DFT results

Formula; Space group; Functional; Remark; Volume [Å^3/atom]; experimental value
beta-Mo2Bi2O9; -; revPBE+D3; D3 may have made this false; 14.9; volume = 14.81 Å³/atom (diffraction)
V4Ba3O13; C2/c, #15; PBE0; -; 17.1; volume = 16.68 Å³/atom (diffraction)
1T-vanadium(II) chloride; -; DFT (r2SCAN); -; 22.5; -
Al2NiY; Cmcm, #63; DFT-LDA; -; 16.9; -
villiaumite (sodium fluoride); -; r2SCAN+rVV10; -; 11.9; volume = 12.44 Å³/atom (303 K, diffraction)
zinc molybdate; P-1, #2; DFT (PBEsol); -; 14.4; volume = 14.27 Å³/atom (diffraction)
orthorhombic palladium disulfide; -; DFT (PBE); -; 22.5; volume = 18.99 Å³/atom (diffraction)
L12 Rh3Zr; -; SCAN; -; 15.0; volume = 14.68 Å³/atom (diffraction)
Li(H2SeO3)(HSeO3); Pc; rev-vdW-DF2; -; 10.8; volume = 10.77 Å³/atom (diffraction)
Bi4Pb7Se13; C2/m, #12; r2SCAN0; -; 29.6; volume = 28.80 Å³/atom (300 K, diffraction)
BiMn2O5; Pbam; hybrid DFT (HSE06); -; 11.6; volume = 11.59 Å³/atom (diffraction)
CdCl2-type ferrous chloride; -; hybrid DFT (HSE06); -; 25.0; volume = 21.91 Å³/atom (diffraction)
rock salt calcium sulfide; -; r2SCANh; -; 23.1; volume = 23.03 Å³/atom (diffraction)
KFeO2; Pbca; r2SCAN+D3; -; 15.2; volume = 15.55 Å³/atom (diffraction)
empressite (AgTe); -; SCAN; it relaxed far from the starting structure; 26.0; volume = 25.74 Å³/atom (diffraction)
ferruccite (sodium fluoroborate); Cmcm, #63; r2SCAN+D3; -; 11.4; volume = 12.11 Å³/atom (diffraction)
Li2Mo2O11Se2; Pmn2_1, #31; r2SCAN+D4; -; 12.8; -
Ga3Pr3Ge2O10S3; P-62c, #190; HSEsol; -; 15.2; -
SnFeRh2; I4/mmm, #139; DFT (r2SCAN); -; 14.9; -
Pb3Sc5; P6_3/mcm, #193; RPBE; -; 25.4; volume = 23.90 Å³/atom (diffraction)
PbAg7P3S12; P2_1/c, #14; OFR2; -; 21.2; volume = 21.37 Å³/atom (293 K, diffraction)
NbCuK2S4; Fddd, #70; B3LYP; -; 28.8; volume = 26.50 Å³/atom (diffraction)
D019 yttrium trialuminide; -; revTPSS; -; 19.3; -
orthorhombic praseodymium scandate; -; r2SCANh; -; 13.1; volume = 13.01 Å³/atom (298 K, diffraction)